DFT results

According to TM, titanium palladium nitride (Ti2PdN) (P6_3/mmc) has a density of states within about 0.4 eV of the Fermi level of 0.758 states/eV per atom. At the r2SCAN-L level, zirconium germanide (Zr5Ge4) (P6_3/mcm) shows a density of states within about 0.4 eV of the Fermi level of 0.521 states/eV per atom. At the HSE06 level, Hf_Sc (12-fold site) in scandium zinc telluride (Sc6ZnTe2) (P-62m) (1 in 18) shows a density of states within about 0.4 eV of the Fermi level of 0.703 states/eV per atom. At the r²SCAN level, MnBa3Sb2O9 (P-3m1) shows a density of states within about 0.4 eV of the Fermi level of 0.099 states/eV per atom, a spin polarisation near the Fermi level of 83.07 % and a largest spin moment on one atom of 4.379 μB. Experimentally, MnBa3Sb2O9 (C2/c) has an ordered moment of 4.08 μB (for Mn, 2.3 K, powder neutron diffraction).